Computed values

Compound, Space group, System, Theory, Remark, Result, observed
YScAlN3, P3m1, +2.4% axial strain in the [1-100] direction, r2SCAN meta-GGA, -, mean atomic volume 12 Å³ per atom, -
KGaH, R-3m, -, r2SCAN meta-GGA, -, lattice parameter a 4.681 Å; lattice constant c 20.46 Å; density 2.818 g/cm^3, -
AgAu, P4/nmm, on the lattice of AgIn, WC, doubtful, mean carrier speed at the Fermi energy 10.68 10⁵ m/s, -
CaSiO3, Imma, -, SevenNet-0 (machine-learned potential), -, mean atomic volume 9 Å³ per atom, CaSiO3 (P-1): volume 13.23 Å³/atom (diffraction)